Calculated properties

We ran DFT-HSE06 on MnSiO₃ (space group R3̄) (+1.6% biaxial (0001) strain at constant perpendicular cell length) and found that its calculated min. direct gap is 5.247 eV, its maximum local spin moment is 4.348 Bohr magnetons, its strain energy is 8.299 meV atom⁻¹ and its mean biaxial stress (tension positive) is 8.531 GPa.
When wurtzite BeS (at 3 gigapascals) is calculated with HSEsol, the calculated min. direct gap is 6.169 eV.
We ran PBEsol+D3(BJ) on Mg2Si (space group Fm-3m) (-2% biaxial strain in the (111) plane) (remark: doubtful: the gap is so narrow that the bands may be crossed or inverted) and found that its calculated min. direct gap is 2.013 eV. Experiment gives unstrained Mg2Si (Fm-3m) a smallest direct gap of 2.17 eV (roughly, at 77 K, by reflectivity).
We ran DFT (LDA) on cubic perovskite CaSnO₃ (space group Pm3̄m) and found that its calculated min. direct gap is 3.056 eV.